First-principles data

1. S8 Si3 Sn1 in No. 5: revPBE volume per atom 26.3 Å³ per atom
2. Al6 Ga4 In1 N12 Sc1 in No. 1: DFT (LDA) volume per atom 11.2 Å³ per atom
3. CaTa2O6 in P42/mnm: DFT-PBE volume per atom 12.9 Å³ per atom; vs experimental value: CaTa2O6 (Pnma): volume = 12.41 Å³/atom (diffraction)
4. B3Al2As5 in C2: DFT-r2SCAN volume per atom 17.1 Å³ per atom
5. Fe1 Mn3 Ni7 Pt5 in No. 3: PET-OMat-S (machine-learned potential) volume per atom 12.9 Å³ per atom
6. BiSbTe in P3m1: DFT-PBEsol volume per atom 32.4 Å³ per atom
7. Ge1 Ni2 Si1 in No. 31: SevenNet-0 (machine-learned potential) volume per atom 12.9 Å³ per atom
8. Hf1 S2 Se2 Sn1 in No. 6: optB88-vdW volume per atom 25.5 Å³ per atom